Calculated properties

| Crystal | Symmetry | Method | Result | expt. |
|---|---|---|---|---|
| As4 Cd1 Si2 Zn1 | I-4 | DFT-HSE06 | computed Eg^dir 1.77 eV; computed band-gap energy (incl. SOC) 1.69 eV | - |
| Hg1 Li2 Se4 Si1 | I-4 | DFT-HSE06 | computed Eg^dir 2.97 eV | - |
| B1 Cu1 S2 | R3c | r²SCAN+rVV10 | computed Eg^dir 1.47 eV | B1 Cu1 S2 (I-42d): band gap = 3.61 eV (powder, UV-Vis diffuse reflectance) |
| La2 Mg1 O8 Sr2 | C2/c | DFT-HSE06 | computed Eg^dir 4.37 eV | - |
| Ge2 K3 Mg2 Na1 O8 | Pca21 | DFT-HSE06 | computed Eg^dir 5.50 eV | - |
| Be1 Ge1 Os1 | I4mm | DFT-HSE06 | computed Eg^dir 2.20 eV; computed band-gap energy (incl. SOC) 0.91 eV | - |
| Co1 Ge1 Ta1 | F-43m | DFT-HSE06 | computed Eg^dir 2.28 eV | - |
| alpha-Zr2N2S | - | DFT-HSE06 | computed Eg^dir 2.62 eV | - |
| La1 O4 Ta1 | Cmc21 | DFT-HSE06 | computed Eg^dir 5.03 eV | - |
| Sr2Al3O6 | I-43m | DFT-HSE06 | computed Eg^dir 1.38 eV; mass per unit volume 2.91 g/cc; decomposition energy ΔEd (compound minus competing phases) 14 meV/atom | - |
| F3 N1 | R3m | DFT-HSE06 | computed Eg^dir 9.08 eV | - |
| NbMoO4 | I41md | r²SCANh | computed Eg^dir 1.28 eV; computed band-gap energy (incl. SOC) 1.15 eV; mass per unit volume 5.94 g/cc; decomposition energy ΔEd (compound minus competing phases) 20 meV/atom | - |